First-principles data

rev-vdW-DF2 gives SnGeO2 (space group Pmn21) a density ρ of 5.113 g/cc, a nearest-neighbor distance averaged over all atoms of 2.043 Å, a lattice constant a of 3.208 Å, a unit-cell parameter b of 11.07 Å, a c-axis length of 4.083 Å and an average O-site bond length (3 nearest neighbors) of 2.066 Å.
r²SCAN+D3(BJ) gives trigonal ordered GaSe₀.₇₅S₀.₂₅ (space group P3m1) (sheared by +3.6% between the [11-20] and [0001] axes) a nearest-neighbor distance averaged over all atoms of 2.418 Å, a shortest bond length from S to its first coordination sphere of 2.365 Å and a maximum first-shell S–neighbour separation r_max of 2.369 Å.
PW91 gives trigonal Hf₂TiO₆ (space group P-3m1) an electron band mass of 2.00 m_e.
GFN1-xTB (tight binding) gives tetragonal CoNi₄Si₁₀ (space group I4/m) ((001) biaxial strain, ε = -1%) a mean atomic volume of 14.9 Å^3/atom.
DFT (PBEsol) predicts that tetragonal Ba₃Sc₂O₆ (space group I4/mmm) has a harmonic mean of the directional hole effective masses of 1.341 m_e.
HSEsol gives tetragonal SrSc₂HfO₆ (space group P4/mmm) a theoretical VBM–CBM gap of 2.76 eV.
DFT (PBEsol) gives tetragonal CaAg₂GeO₄ (space group I-42m) (under uniaxial strain of +0.8% in the [100] direction) an energy difference ΔE with respect to the unstrained lattice of 0.106 meV per atom and a σ (uniaxial, tension positive) of 0.306 GPa.
DFT (r2SCAN) predicts that Si2SeCTe5 (space group P3m1) (remark: doubtful) has a density of states within about 0.2 eV of the Fermi energy of 0.144 states/eV per atom.
PET-OMAD-S (machine-learned potential) gives orthorhombic V₆BC₃ (space group Amm2) an E_form of -0.60 eV atom⁻¹.
PET-OMat-S (machine-learned potential) predicts that monoclinic ordered ZnSe₀.₅Te₀.₅ (space group Cm) has a mean atomic volume of 26.6 Å^3/atom.
In experiments on Al (Fm-3m), the volume is 16.41 Å³/atom (diffraction). PET-MAD-S 1.6 (machine-learned potential) predicts that hcp Al has a mean atomic volume of 16.0 Å^3/atom.
DFT (PBEsol) predicts that rhombohedral MgSnAs₂ (space group R3m) (under uniaxial strain of +0.75% in the [11-20] direction) has an average lateral strain of -0.260 %.
DFT (PBE) gives CsSnI2Br (space group P4/mmm) (+1.6% biaxial strain in the (001) plane) a mean atomic volume of 48.2 Å^3/atom.
MACE-MPA-0 (machine-learned potential) gives rhombohedral Rh₃Pb₂Te₂ (space group R-3m) an incompressibility of 64 GPa.
DFT (PBE) predicts that CoNiB2 (space group Amm2) has a lattice constant a of 2.989 Å, a unit-cell parameter b of 2.922 Å, a c-axis length of 7.270 Å, a density ρ of 7.283 g/cc and a nearest-neighbor distance averaged over all atoms of 1.944 Å.
DFT (PBEsol) predicts that trigonal SnSi₅Ge₆ (space group P3m1) ((0001) biaxial strain, ε = -1.5%) has a lattice constant a of 3.903 Å, a c-axis length of 19.82 Å, a density ρ of 4.412 g/cc, a nearest-neighbor distance averaged over all atoms of 2.402 Å, a shortest bond length from Sn to its first coordination sphere of 2.530 Å and a maximum first-shell Sn–neighbour separation r_max of 2.632 Å.
AM05 gives PbGe (space group F-43m) a density of states within about 0.2 eV of the Fermi energy of 0.171 states/eV per atom and a Fermi-surface average of v_F of 7.774 10⁵ m/s.
DFT (LDA) predicts that HgZnS2 (space group P3m1) has a mean atomic volume of 21.6 Å^3/atom.
As measured, Mn3Ge (D0_22, I4/mmm) has a saturation moment per atom of 0.23 μB (298 K, composition Mn3.4Ge). DFT (PBE) gives Mn3Ge (space group P63/mmc) a net spin moment of 1.20 Bohr magnetons per atom.
MS2 predicts that trigonal Ga₃N₂As (space group P3m1) has a theoretical VBM–CBM gap of 0.00 eV.
hybrid DFT (HSE06) predicts that tetragonal ordered KBr₀.₅I₀.₅ (space group P4/mmm) has a theoretical E_g (direct) of 5.164 eV.
PET-OMat-S (machine-learned potential) predicts that tetragonal Sn₂Mo₃Ge₅ (space group I-4m2) (remark: without LO-TO splitting) has a highest-frequency Γ mode without LO–TO splitting of 370 1/cm.
PBE+U predicts that monoclinic Co₂Bi₂Cr₂O₉ (space group P2₁/c) has an E_form of -1.66 eV atom⁻¹.
In the lab, unstrained TbN (Fm-3m) shows a saturation moment per atom of 3.15 μB (0 K). DFT (PBEsol) predicts that NaCl-type TbN (+1.6% [111] uniaxial strain, lateral dimensions fixed) has a net spin moment of 3.03 Bohr magnetons per atom.
MACE-MPA-0 (machine-learned potential) predicts that cubic KLaSn₂O₆ (space group Fm-3m) has an isotropic shear modulus μ (Hill approximation) of 86.15 GPa, a Hill Young's modulus E_H of 215.5 GPa, a C11 of 281.1 GPa, a C12 of 75.72 GPa, a C44 of 76.59 GPa and a VRH Poisson's ratio of 0.251.
DFT (PBEsol) gives monoclinic RuPd₂NiSi₄ (space group Pm) a density of states within about 0.2 eV of the Fermi energy of 0.262 states/eV per atom.
Measurements on unstrained AgZn (phase not stated) find a band gap of 0 eV (metallic, no gap). DFT (r2SCAN) predicts that β′-AgZn ((001) in-plane biaxial strain of +2%, no out-of-plane cell relaxation) has a theoretical VBM–CBM gap of 0.00 eV.
DFT (LDA) gives tetragonal MgPb₃O₄ (space group I4mm) ((001) biaxial strain, ε = +2.25%) an electron band mass of 0.39 m_e.
DFT (r2SCAN) predicts that CsNbWO6 (space group Imma) (+4.5% biaxial strain in the (100) plane) has a harmonic mean of the directional hole effective masses of 1.739 m_e, an energy difference ΔE with respect to the unstrained lattice of 52.66 meV per atom and a mean biaxial stress (tension positive) of 11.46 GPa.
GFN1-xTB (tight binding) gives tetragonal SnSi₂Ge₃ (space group I-4m2) ((001) biaxial strain, ε = +1.5%) an energy difference ΔE with respect to the unstrained lattice of 3.264 meV per atom and a mean biaxial stress (tension positive) of 1.395 GPa.
DFT (PBEsol) gives an ultrathin sheet of InGaSTe₂ (at the lattice parameters of InSbSTe₂) a nearest-neighbor distance averaged over all atoms of 2.775 Å, a distance between the outermost atomic planes of 6.312 Å and an average Ga-site bond length (3 nearest neighbors) of 2.548 Å.
rigid-ion Morse (force field) gives trigonal TiSi₃O₈ (space group P3m1) a mean atomic volume of 18.5 Å^3/atom.